triclinic AlGaMgSe₃Te in No. 1
functional: PET-OMat-S (machine-learned potential)
volume per atom: 28 Å3/atom

Ga2AlInSe2S2 in Cm
functional: PET-OMat-S+D3(BJ) (machine-learned potential)
volume per atom: 24 Å3/atom

monoclinic OSSe₆Si₄ in No. 8
functional: MACE-MPA-0+D3(BJ) (machine-learned potential)
volume per atom: 27 Å3/atom

tetragonal H₄IN
functional: rev-vdW-DF2
volume per atom: 13 Å3/atom

orthorhombic ordered Hf₀.₂₅Ti₀.₇₅N in No. 47
functional: GFN1-xTB (tight binding)
volume per atom: 9 Å3/atom

triclinic Bi₂Cl₈SeTe₃ in No. 1
functional: rev-vdW-DF2
volume per atom: 31 Å3/atom

rhombohedral Na₃Te₄V in No. 160
functional: PBEsol
volume per atom: 29 Å3/atom

hcp indium
functional: PET-MAD-S 1.6 (machine-learned potential)
volume per atom: 26 Å3/atom
experimental value: In (I4/mmm): volume 26.02 Å³/atom (diffraction)

tetragonal SbSrY in No. 139
functional: PBEsol
volume per atom: 32 Å3/atom

tetragonal CdN₂Si in No. 122
functional: PET-OMAD-S (machine-learned potential)
volume per atom: 12 Å3/atom

orthorhombic Ag₂CoSc₃ in No. 65
functional: SevenNet-0 (machine-learned potential)
volume per atom: 19 Å3/atom

triclinic CoLa₄Ni₃O₁₀ in No. 2
functional: r2SCAN
volume per atom: 13 Å3/atom